Simulation summary

| formula | symmetry | system | method | result | measured |
|---|---|---|---|---|---|
| Ti3ReS8 | P-6m2 | - | DFT (PBE) | magnetization M 0.0 μB per atom | - |
| KMo2AgC2 | P-6m2, No. 187 | +1.5% strain along [0001], no Poisson relaxation | DFT (PBE) | DOS within ~0.2 eV of E_F 0.660 states/eV per atom; strain energy 1.583 meV/atom; uniaxial stress σ (positive in tension) 2.679 GPa | - |
| NiFe | P-6m2 | +1.5% shear strain between [1-100] and [0001] | PET-OMat-S (machine-learned potential) | strain energy 0.525 meV/atom; shear component of the stress tensor 0.989 GPa | - |
| Sn2BiNbO6 | P4/mmm, No. 123 | - | MACE-MPA-0 (machine-learned potential) | V/N 15 Å³/atom | - |
| SrZn2 | Imma | on the lattice of LaZn2 | SCAN | DOS within ~0.4 eV of E_F 0.521 states/eV per atom | - |
| alpha-cristobalite silica | P43212, No. 96 | [110] axis strained uniaxially by -2% | DFT (PBE) | V/N 15 Å³/atom | unstrained SiO2 (P41212): volume = 14.40 Å³/atom (338 K, diffraction) |
| wurtzite gallium arsenide | P63mc, No. 186 | - | DFT (PBEsol) | V/N 23 Å³/atom | GaAs (F-43m): volume = 22.59 Å³/atom (diffraction) |
| NaInS2 | R-3m, No. 166 | biaxially strained by -1.2% in the (0001) plane | DFT (PBE) | calculated band-gap energy 1.8 eV | unstrained NaInS2 (R-3m): band gap = 2.3 eV |